crystal & space group & system & lab value & method & remark & result \\
\hline
GaY$_3$S$_6$ & Cmc2$_1$ & Sn at the Ga position (Sn$_{Ga}$), 1 in 4 & undoped GaY3S6 (Cmc21): band gap = 2.88 eV (powder, optical absorption edge) & r2SCAN+D3(BJ)-ATM & - & calculated largest eigenvalue gap in the neighborhood of the Fermi level 1.247 eV; calculated HOMO-LUMO energy gap ΔE$_{HL}$ 0.434 eV \\
Mn$_2$SrC$_2$ & I4/mmm & (100) facet, 7.1 Å film & - & DFT-r2SCAN & - & surface energy γ 1.8 J m⁻² \\
CrMnPd6 & P4/mmm & - & - & N12 & - & density of states N(E) averaged over approximately E$_F$ ± 0.4 eV 1.214 states/eV per atom; electron spin polarization in an energy window around E$_F$ 30.83 %; maximum site-projected spin moment 3.816 μB \\
Ti3AgCu4 & Pmm2 & neutral Cu-on-Ag antisite, 32-atom cell, from the pure elements & - & r2SCAN+SOC & doubtful: it includes the strain energy of another functional's geometry & defect formation energy -0.3 eV \\
HfZrS2Te2 & - & neutral Hf-on-Te antisite (next to 1 Hf and 2 Zr) in a sheet, 36-atom cell & - & AM05 & - & calculated HOMO-LUMO energy gap ΔE$_{HL}$ 0.088 eV \\
Pd$_6$YCa & P$\bar{6}$m2 & - & - & rVV10 & - & density of states N(E) averaged over approximately E$_F$ ± 0.4 eV 0.780 states/eV per atom \\
Rb2NiBr4Cl2 & I4/mmm & - & - & r2SCAN+rVV10 & - & calculated bandgap 0.0 eV \\
Ti3AlC2 & P63/mmc & B substituting for C, 1 in 16 & - & DFT-PBEsol & - & density of states N(E) averaged over approximately E$_F$ ± 0.4 eV 0.336 states/eV per atom \\
Rb$_{2}$KOCl (100) & Cmcm & 8.2 Å thick layer & - & DFT-HSE06 & - & avg. NN distance r$_{NN}$ 2.682 Å; separation of the film's two opposite outermost atomic planes 7.089 Å; shortest nearest-neighbor distance 2.506 Å \\
Ir$_2$RuY$_4$ & R$\bar{3}$m & - & - & DFT-PBEsol & - & E$_f$ -0.6 eV/atom \\
KTaO$_3$ (potassium metatantalate) & Pm$\bar{3}$m & S at the O position (S$_{O}$), 1 in 24 & - & vdW-DF2 & doubtful: it includes the strain energy of another functional's geometry & substitution energy 4.4 eV \\
BiIn$_2$AgTe$_2$ & I$\bar{4}$m2 & - & - & DFT-r2SCAN & - & c$_{44}$ 19.74 GPa; Poisson's ratio (Voigt–Reuss–Hill average) 0.333; longitudinal sound velocity v$_l$ (polycrystalline) 3.074 km s⁻¹; isotropic aggregate V$_S$ 1.538 km s⁻¹; θ$_D$ from the mean sound velocity 156.1 K \\
Sn$_2$Ag$_2$Ba$_3$ & C2/m & (010) facet, 9.9 Å film & - & AM05 & doubtful: it includes the strain energy of another functional's geometry & surface energy γ 0.7 J m⁻² \\
Zn$_2$Pt$_3$ & P4/mmm & (110) facet, 4.0 Å film & - & DFT-PBEsol & - & surface energy γ 2.0 J m⁻² \\
Pt$_3$Fe & P4/mmm & Ti at the Pt position (Ti$_{Pt}$) (site 2 of 2), 1 in 24 & - & DFT-PBEsol & - & lattice parameter along the a axis 3.864 Å; c lattice constant 3.828 Å; doped-site bond distance d$_{avg}$, averaged over the 12 nearest neighbours 2.703 Å; lattice volume change on a per-atom basis -0.186 % \\
CaBa$_2$B$_2$S$_6$ & C2/m & (100) facet, 9.9 Å film & - & DFT-HSE06 & - & calculated lowest direct bandgap 3.160 eV \\
ZnHg$_4$CdS$_6$ & Cm & - & - & DFT-HSE06 & - & calculated lowest direct bandgap 1.008 eV \\
Re$_3$Ti$_5$ & Pmm2 & - & - & DFT-HSE06 & - & E$_f$ -0.3 eV/atom \\
AlGa$_2$Ag$_3$Se$_6$ & I$\bar{4}$ & Tl at the Ga position (Tl$_{Ga}$) (site 2 of 3), 1 in 4 & - & DFT-r2SCAN & - & lattice parameter along the a axis 6.034 Å; c lattice constant 33.62 Å; doped-site bond distance d$_{avg}$, averaged over the 4 nearest neighbours 2.679 Å; lattice volume change on a per-atom basis 2.876 % \\
AgRhTi$_4$ & - & thin (110)-oriented layer, about 8 Å thick, with Au for the outermost Rh & - & DFT-PBEsol & - & avg. NN distance r$_{NN}$ 2.694 Å; out-of-plane distance between the outermost atoms 6.658 Å; nearest-neighbor distance between a substituted site and the rest of the film 2.676 Å \\
ordered In$_{0.8}$Al$_{0.1}$Ga$_{0.1}$P$_{0.6}$Sb$_{0.4}$ & C2 & - & - & PET-MAD-S 1.6 (machine-learned potential) & - & E$_f$ -0.3 eV/atom \\
ordered Hf$_{0.6}$Zr$_{0.4}$C & I4/mmm & - & - & SevenNet-0 (machine-learned potential) & - & polycrystalline shear modulus in the Voigt-Reuss-Hill approximation 152.4 GPa; Young's modulus (Voigt–Reuss–Hill average) 380.1 GPa; c$_{11}$ 442.6 GPa; c$_{12}$ 199.7 GPa; c$_{13}$ 109.1 GPa; c$_{33}$ 533.4 GPa \\
Np & P4/nmm & (100) surface, 9.1 Å film & - & DFT-PBEsol & - & work function φ 3.6 eV \\
Hg6CdSeTeS5 & Cm & - & - & r2SCAN+D3(BJ)-ATM+SOC & doubtful: it includes the strain energy of another functional's geometry & E$_{mix}$ (ref. CdHg$_6$SeTe$_6$ and CdHg$_6$SeS$_6$, both Imm2) 6.720 meV atom⁻¹ \\
Os$_3$RuTe$_4$Se$_4$ & C2/m & - & - & DFT-r2SCAN & - & E$_{mix}$ (ref. OsTeSe and RuTeSe, both P2/m) -1.157 meV atom⁻¹ \\
VSe$_2$ (vanadium(IV) selenide) & P$\bar{6}$m2 & 2D sheet, 1 layer & - & rVV10 & - & energy of cleavage 0.4 J m⁻² \\
BaInP & - & (100) film, about 8 Å thick (on the ordered crystal's own axes) & - & HSEsol & doubtful & density of states N(E) averaged over approximately E$_F$ ± 0.2 eV 0.236 states/eV per atom \\
GaPt$_2$Pd$_4$La$_2$ & C2/m & - & - & rMS-RPBEl & - & calculated bandgap 0.0 eV \\
ZrIn$_2$Se$_3$ & P2$_1$/m & - & - & sX-LDA & doubtful: the gap is so narrow that the bands may be crossed or inverted & calculated bandgap 0.1 eV \\
NbCu2 & P6/mmm & (11-20) surface, 10.6 Å film & - & optB86b-vdW & - & density of states N(E) averaged over approximately E$_F$ ± 0.2 eV 0.780 states/eV per atom \\
Sc3Ru2NiSn3 & P-62m & (10-10) surface, 19.2 Å film & - & DFT-PBEsol & - & calculated bandgap 0.0 eV \\
CsB$_2$TaO$_6$ & Pmn2$_1$ & Nb at the Ta position (Nb$_{Ta}$), 1 in 4 & - & DFT-r2SCAN & - & lattice parameter along the a axis 7.600 Å; length of lattice vector b 3.928 Å; c lattice constant 9.824 Å; doped-site bond distance d$_{avg}$, averaged over the 6 nearest neighbours 1.982 Å; lattice volume change on a per-atom basis 0.282 % \\